Computed values

According to DFT (PBE), scheelite-type yttrium chromate(V) (-2% biaxial strain in the (001) plane) has an a-axis lattice constant of 4.939 Å, a unit-cell edge length c of 11.57 Å, a volumetric mass density of 4.821 g/cm3, a mean NN distance of 1.812 Å, a shortest Y–neighbor distance in the first coordination shell of 2.306 Å and a maximum first-shell Y–neighbour separation r$_{max}$ of 2.433 Å. Experimentally, unstrained YCrO4 (I41/a) has a = 5, c = 11.259 Å (synchrotron powder XRD).
At the DFT (PBE) level, wurtzite gallium(III) arsenide shows an a-axis lattice constant of 4.050 Å, a unit-cell edge length c of 6.672 Å, a volumetric mass density of 5.069 g/cm3, a mean NN distance of 2.484 Å, a shortest Ga–neighbor distance in the first coordination shell of 2.484 Å and a maximum first-shell Ga–neighbour separation r$_{max}$ of 2.496 Å. Measurements on GaAs (P63mc) find a = 3.989, c = 6.564 Å (powder). Measurements on GaAs (cubic, F-43m) find a density of 5.32 g/cm³ (298 K).
According to DFT (PBE), Lu$_{2}$NiSn$_{3}$ [P6$_{3}$/mmc] has an a-axis lattice constant of 9.564 Å and a unit-cell edge length c of 6.937 Å.
At the PBE+D3(BJ) level, Bi$_{2}$Sb$_{2}$Se$_{3}$Te$_{3}$ [Pm] (-1.5% biaxial strain in the (001) plane) shows an a-axis lattice constant of 7.176 Å, a unit-cell edge length b of 4.138 Å, a unit-cell edge length c of 10.29 Å, a volumetric mass density of 7.163 g/cm3, a mean NN distance of 2.900 Å and a shortest Bi–neighbor distance in the first coordination shell of 2.870 Å.
According to DFT (PBE), LuFe$_{2}$Co$_{2}$Pb$_{2}$ [Pnnm] has an a-axis lattice constant of 6.851 Å, a unit-cell edge length b of 9.604 Å and a unit-cell edge length c of 3.874 Å.
According to DFT (PBEsol), In$_{2}$Al$_{2}$PAs$_{3}$ [Cm] (-2.4% uniaxial strain along [010]) has an a-axis lattice constant of 13.71 Å, a unit-cell edge length b of 4.012 Å, a unit-cell edge length c of 7.194 Å, a volumetric mass density of 4.588 g/cm3, a mean NN distance of 2.459 Å and a shortest P–neighbor distance in the first coordination shell of 2.395 Å.
At the r2SCAN meta-GGA level, LiCrSi$_{2}$O$_{6}$ [C2/c] (no spin) shows an a-axis lattice constant of 9.713 Å, a unit-cell edge length b of 8.402 Å, a unit-cell edge length c of 5.112 Å, a volumetric mass density of 3.564 g/cm3 and a mean NN distance of 1.687 Å.
At the r2SCAN+D3(BJ) level, α-stannous oxide shows an a-axis lattice constant of 3.801 Å, a unit-cell edge length c of 4.770 Å, a volumetric mass density of 6.493 g/cm3, a mean NN distance of 2.221 Å, a shortest O–neighbor distance in the first coordination shell of 2.221 Å and a maximum first-shell O–neighbour separation r$_{max}$ of 2.221 Å. In the lab, it shows a = 3.802, c = 4.836 Å (tetragonal) and a density of 6.446 g/cm³ (tetragonal, 273 K).
At the DFT (PBE) level, Sc6Ni7Zn8Al8 [Fm-3m] shows an a-axis lattice constant of 12.08 Å.
At the DFT (PBEsol) level, AuCuSn$_{8}$ [C222] (-1% uniaxial strain along [100]) shows an a-axis lattice constant of 6.371 Å, a unit-cell edge length b of 11.73 Å, a unit-cell edge length c of 6.437 Å, a volumetric mass density of 8.359 g/cm3, a mean NN distance of 2.773 Å and a shortest Au–neighbor distance in the first coordination shell of 2.857 Å.
According to PBE+D3(BJ), WMo3S8 [Pmm2] (+2.4% biaxial strain in the (001) plane) has an a-axis lattice constant of 3.225 Å, a unit-cell edge length b of 12.38 Å, a unit-cell edge length c of 5.421 Å, a volumetric mass density of 5.588 g/cm3, a mean NN distance of 2.395 Å and a shortest Mo–neighbor distance in the first coordination shell of 2.394 Å.
According to DFT (PBE), Y$_{2}$Sc$_{2}$Al$_{3}$N$_{7}$ [R$\bar{3}$m] has an a-axis lattice constant of 3.163 Å, a unit-cell edge length c of 53.88 Å, a volumetric mass density of 4.767 g/cm3, a mean NN distance of 2.203 Å, a shortest Sc–neighbor distance in the first coordination shell of 2.245 Å and a maximum first-shell Sc–neighbour separation r$_{max}$ of 2.250 Å.
According to PBE+D3(BJ), Bi$_{3}$Te$_{2}$Se [P3m1] (-1.5% uniaxial strain along [1-100]) has an a-axis lattice constant of 4.305 Å, a unit-cell edge length c of 23.50 Å, a volumetric mass density of 8.383 g/cm3, a mean NN distance of 3.038 Å, a shortest Se–neighbor distance in the first coordination shell of 2.906 Å and a maximum first-shell Se–neighbour separation r$_{max}$ of 3.097 Å.
According to DFT (PBEsol), YGa$_{2}$N$_{3}$ [Cm] (at 2.5 GPa) has an a-axis lattice constant of 12.15 Å, a unit-cell edge length b of 3.370 Å, a unit-cell edge length c of 7.953 Å, a volumetric mass density of 5.694 g/cm3, a mean NN distance of 1.978 Å and a shortest Ga–neighbor distance in the first coordination shell of 1.891 Å.
According to DFT (PBEsol), CoNiGeSi [P2$_{1}$] has an a-axis lattice constant of 4.505 Å, a unit-cell edge length b of 4.526 Å, a unit-cell edge length c of 4.518 Å, a volumetric mass density of 7.874 g/cm3, a mean NN distance of 2.335 Å and a β (conventional cell) of 90.79 °.
At the DFT (PBE) level, Ho$_{2}$Fe$_{17}$C$_{3}$ [R$\bar{3}$m] shows an a-axis lattice constant of 8.593 Å and a unit-cell edge length c of 12.49 Å.
At the r2SCAN meta-GGA level, wurtzite indium(III) nitride (-0.75% uniaxial strain along [1-100]) shows an a-axis lattice constant of 3.534 Å, a unit-cell edge length c of 5.738 Å, a volumetric mass density of 6.859 g/cm3, a mean NN distance of 2.160 Å, a shortest N–neighbor distance in the first coordination shell of 2.160 Å and a maximum first-shell N–neighbour separation r$_{max}$ of 2.172 Å. Experiment gives unstrained InN (wurtzite, P63mc) a = 3.544 Å (300 K) and a density of 6810 kg/m³ (300 K).
At the PBE+D3(BJ) level, tungsten triselenide (WSe$_{3}$) [P$\bar{4}$2$_{1}$m] (+1.6% biaxial strain in the (001) plane) shows an a-axis lattice constant of 11.99 Å, a unit-cell edge length c of 3.831 Å, a volumetric mass density of 5.076 g/cm3, a mean NN distance of 2.310 Å, a shortest W–neighbor distance in the first coordination shell of 2.267 Å and a maximum first-shell W–neighbour separation r$_{max}$ of 2.437 Å.
At the DFT (PBEsol) level, PbSbAsO$_{6}$ [P312] shows an a-axis lattice constant of 5.151 Å, a unit-cell edge length c of 5.409 Å, a volumetric mass density of 6.678 g/cm3, a mean NN distance of 1.964 Å, a shortest Sb–neighbor distance in the first coordination shell of 2.006 Å and a maximum first-shell Sb–neighbour separation r$_{max}$ of 2.006 Å.
According to r2SCAN meta-GGA, BaSrHf2O6 [P4/mmm] (+0.5% uniaxial strain along [001]) has an a-axis lattice constant of 4.130 Å, a unit-cell edge length c of 8.310 Å, a volumetric mass density of 7.941 g/cm3, a mean NN distance of 2.233 Å, a shortest Hf–neighbor distance in the first coordination shell of 2.049 Å and a maximum first-shell Hf–neighbour separation r$_{max}$ of 2.106 Å.
At the DFT (PBE) level, InGaAsSb [Pmm2] shows an a-axis lattice constant of 4.360 Å, a unit-cell edge length b of 4.393 Å, a unit-cell edge length c of 6.232 Å, a volumetric mass density of 5.303 g/cm3 and a mean NN distance of 2.627 Å.
At the PBE+D3(BJ) level, FeZnAsCl [Cm] shows an a-axis lattice constant of 14.51 Å, a unit-cell edge length b of 4.036 Å, a unit-cell edge length c of 6.902 Å, a volumetric mass density of 4.326 g/cm3, a mean NN distance of 2.378 Å and a β (conventional cell) of 118.4 °.
At the DFT (PBE) level, SnAlAsSe [P4/mmm] shows an a-axis lattice constant of 4.034 Å, a unit-cell edge length c of 5.662 Å, a volumetric mass density of 5.401 g/cm3 and a mean NN distance of 2.831 Å.
According to DFT (PBE), Sn$_{2}$GeSiO$_{8}$ [C2] has an a-axis lattice constant of 7.413 Å, a unit-cell edge length b of 7.382 Å, a unit-cell edge length c of 7.713 Å, a volumetric mass density of 3.668 g/cm3, a mean NN distance of 1.748 Å and a β (conventional cell) of 90.24 °.